DFT results

Calculations on AgAu3Al4O8 [Imm2] with MACE-MPA-0 (machine-learned potential) yield an enthalpy of formation of -2.03 eV per atom.
With r2SCAN, we obtain for Hf1 Nb1 Sn1 Ti1 [P4mm, #99] a second-order elastic constant C13 of 92.56 GPa, a second-order elastic constant C33 of 192.3 GPa, a second-order elastic constant C44 of 74.97 GPa, a VRH Poisson's ratio of 0.313, an isotropic aggregate V_P of 4.608 km/s and a S-wave velocity of the polycrystalline material of 2.403 km/s.
With PBEsol, we obtain for F6 Ni1 Rh1 [P-3, #147] a net spin moment of 0.21 μB per atom.
Calculations on Cu1 O8 V3 [C2/m, #12] with LDA yield a N(E) within ~0.4 eV of E_F of 0.569 states/eV per atom and a largest local magnetic moment (spin contribution) of 0.000 μ_B.
With HSE06, we obtain for Al1 Cs1 Se2 [C2/c, #15] a calculated lowest direct bandgap of 3.812 eV and a direction-averaged hole mass m_h (harmonic mean) of 1.435 m₀.
With rev-vdW-DF2, we obtain for nitrogen [R-3c, #167] an atomic volume of 20.4 Å³ per atom.
With r2SCAN, we obtain for Hf1 Pb1 Rh1 [Pnma, #62] an atomic volume of 20.2 Å³ per atom.
Calculations on triniobium aluminide [P4/mmm, #123] (+3% shear strain between [110] and [001]) with r²SCAN-L (remark: doubtful) yield an average Fermi velocity of 3.307 10⁵ m/s.
Calculations on Cd3 Mg3 Se4 Te2 [P3m1, #156] with LDA yield an atomic volume of 28.1 Å³ per atom.
Calculations on Cd2 F6 Mg1 [P-31m, #162] with LDA (remark: doubtful: it relaxed to a cell whose proportions differ from the given one's by over 8%) yield an enthalpy of formation of -2.96 eV per atom.
Calculations on HfTi3Bi2P2 [P3m1] with PBEsol (remark: without LO-TO splitting) yield an ω_max(Γ) of 414 cm^-1.
Calculations on Al3 Cu2 Sc1 [P6/mmm, #191] with PBEsol yield a N(E) within ~0.2 eV of E_F of 0.290 states/eV per atom, a VRH shear modulus G of 78.06 GPa, a Young's modulus E in the Hill approximation of 189.3 GPa, a second-order elastic constant C11 of 199.0 GPa, a second-order elastic constant C12 of 51.48 GPa and a second-order elastic constant C13 of 63.97 GPa.
Calculations on C1 Co2 Sc1 [P6222, #180] (-1.2% uniaxial strain along [1-100]) with SevenNet-0 (machine-learned potential) yield an atomic volume of 11.5 Å³ per atom.
Calculations on Ca2 Ge3 Ir4 Zn1 [P-4m2, #115] with BLYP yield a N(E) within ~0.2 eV of E_F of 0.350 states/eV per atom.
With r2SCAN, we obtain for Mn4 Ta1 Ti1 [F-43m, #216] (remark: doubtful) a N(E) within ~0.2 eV of E_F of 0.548 states/eV per atom, a near-E_F spin polarization of 47.36 % and a largest local magnetic moment (spin contribution) of 1.885 μ_B.
Calculations on vanadium diselenide [P-3m1, #164] (spins ferromagnetic) with AM05+SOC (remark: doubtful) yield a net spin moment of 0.00 μB per atom.
Calculations on Nb1 O6 Sc1 Sr2 [Fm-3m, #225] with r2SCAN yield an atomic volume of 13.3 Å³ per atom.
Calculations on Cd1 Cu2 S3 Se1 Sn1 [P1, #1] with PBEsol yield an atomic volume of 21.5 Å³ per atom.
With r2SCAN, we obtain for YSc2Al2N5 [R3m] a mass per unit volume of 4.663 g cm⁻³, an average nearest-neighbor distance ⟨d_NN⟩ of 2.179 Å, a unit-cell parameter a of 3.132 Å, a lattice constant c of 38.09 Å and a ⟨d⟩ from the Al site to its 6 NNs of 2.127 Å.
Calculations on C2H2BClF3N [P-1, #2] (at 1 GPa) with M06-SX (remark: doubtful) yield a direction-averaged hole mass m_h (harmonic mean) of 3.656 m₀.
Calculations on Hg2ZnSSe2 [Cmc21] with r2SCAN (remark: doubtful: the gap is so narrow that the bands may be inverted) yield a m_e* of 0.03 m₀.
With PBEsol, we obtain for Co4 Fe4 Mn1 Ni1 [P4mm, #99] an atomic volume of 10.5 Å³ per atom.
Calculations on nickel [Fm-3m, #225] with PBEsol yield an incompressibility of 232 GPa. Measurements on Ni (Fm-3m) find a bulk modulus of 190 GPa (polycrystal, 300 K).
Calculations on C8H6P2O2Te4 [P-1, #2] (at 1.5 GPa) with HSE03 yield a calculated E_g of 0.00 eV.
With SevenNet-l3i5 (machine-learned potential), we obtain for Al1 Cr3 N2 [P63/mmc, #194] a wavenumber of the lowest-lying optical phonon at the Brillouin zone centre (negative if imaginary) of -223.0 cm^-1.
With PBEsol, we obtain for L10 NiFe [P4/mmm, #123] (+6.75% shear strain between [001] and [110]) a net spin moment of 1.58 μB per atom. In experiments on unstrained NiFe (alloy, Fm-3m), the saturation moment per atom is 1.64 μB (magnetic induction).
Calculations on Pb3Cu2SSe4 [R3m] with r2SCAN yield an atomic volume of 22.9 Å³ per atom.
Calculations on Ni2 Te3 [R-3, #148] with LDA (remark: doubtful: it includes the strain energy of another functional's geometry) yield an enthalpy of formation of -0.25 eV per atom.
With Vashishta (force field), we obtain for SiO2 [P6322] (-1.6% uniaxial strain along [11-20]) an atomic volume of 15.0 Å³ per atom. As measured, unstrained SiO2 (P3221) has a volume of 13.03 Å³/atom (diffraction).
With PBEsol, we obtain for plutonium dodecaboride [Fm-3m, #225] (+3% uniaxial strain along [001], other dimensions held) a N(E) within ~0.4 eV of E_F of 0.275 states/eV per atom, a near-E_F spin polarization of 36.61 %, a largest local magnetic moment (spin contribution) of 4.053 μ_B, a strain-induced change in total energy of 10.05 meV atom⁻¹ and a uniaxial stress (+ tensile, − compressive) of 13.14 GPa.
With r2SCAN, we obtain for Ca3 F2 Sn1 [Cmcm, #63] (at 1.5 GPa) a calculated lowest direct bandgap of 1.322 eV.
Calculations on Cu5 Tl1 Zn4 [P4/mmm, #123] with PBEsol yield a N(E) within ~0.2 eV of E_F of 0.247 states/eV per atom.